| Compound | Symmetry | Case | Method | Remark | Result | experiment |
|---|---|---|---|---|---|---|
| (100)-oriented monoclinic Hf2VC3 surface | No. 12 | film thickness 13.5 Å | DFT (PBE) | - | surface energy per unit area 1.4 J m⁻² | - |
| Au3Li | Pm-3m | (111) surface, 11.5 Å film | PW91 | - | work function Φ 4.7 eV | - |
| triclinic In4AsPO10 | No. 1 | neutral point defect Va(O) (site 6 of 10), 32 atoms per supercell | DFT (PBE) | - | computed largest E_g near the Fermi energy 1.618 eV; computed occupied-unoccupied gap 1.618 eV | - |
| hexagonal MgBi | No. 187 | with +1% equibiaxial strain applied parallel to (0001) | DFT (PBEsol) | - | density of states N(E) averaged over approximately E_F ± 0.4 eV 0.528 states/eV per atom | - |
| InGaPAs | P3m1 | (11-20) surface, 8.1 Å film | DFT (PBEsol) | - | ionisation energy 5.2 eV | - |
| cubic Nb4Co4Sn3Pb | No. 215 | - | DFT (PBEsol) | - | V/N 17 Å³ per atom | - |
| (11-20)-oriented rhombohedral ordered InP0.5As0.5 surface | No. 160 | film thickness 8.6 Å | PBE+D4 | doubtful: it includes the strain energy of another functional's geometry | surface energy per unit area 0.7 J m⁻² | - |
| tetragonal ordered Sn0.75Ge0.25O | No. 107 | free-standing 2D crystal, number of layers: 1 | rev-vdW-DF2 | - | cleaving energy 0.4 J m⁻² | - |
| tetragonal ordered PbTe0.5S0.5 | No. 123 | - | r2SCAN meta-GGA | - | highest Γ-point phonon frequency of the simulation cell 99.71 cm^-1 | - |
| strontianite (SrCO3) | Pnma | - | DFT (PBE) | - | a-axis length 6.139 Å; b lattice parameter 5.166 Å; c-axis lattice parameter 8.502 Å; volumetric mass density 3.637 g/cm^3; average nearest-neighbour interatomic distance 1.559 Å; shortest nearest-neighbor distance 1.298 Å | a = 5.997, b = 5.09, c = 8.358 Å (diffraction, on the paper's own axes), density = 3.7 g/cm³ (strontianite, 298 K) |
| FeOCl | Pmmn | sheet, 3 layers | optB88-vdW | not the ground state | work function Φ 6.6 eV | - |
| ZrRuN2 | R-3m | - | MACE-MPA-0 (machine-learned potential) | - | V/N 11 Å³ per atom | - |
| (100)-oriented tetragonal K5Sr2Bi3 surface | No. 139 | film thickness 5.7 Å | DFT (PBEsol) | - | computed VBM–CBM gap 0.4 eV | - |
| (100)-oriented tetragonal ZrO2 surface | - | film thickness 3.6 Å | PBE0@PBE | - | E_vac − E_CBM 1.6 eV | ZrO2 (phase not stated): electron affinity = 2.07 eV |
| tetragonal MgZn2Te3 | No. 115 | neutral point defect Va(Te) (site 1 of 4), supercell size: 24 atoms, reference: pure elements | DFT-LDA | doubtful: it includes the strain energy of another functional's geometry | E_f 3.4 eV | - |
| (111)-oriented antifluorite K2S surface | - | film thickness 17.0 Å | DFT (PBE) | - | ionisation energy 3.1 eV | - |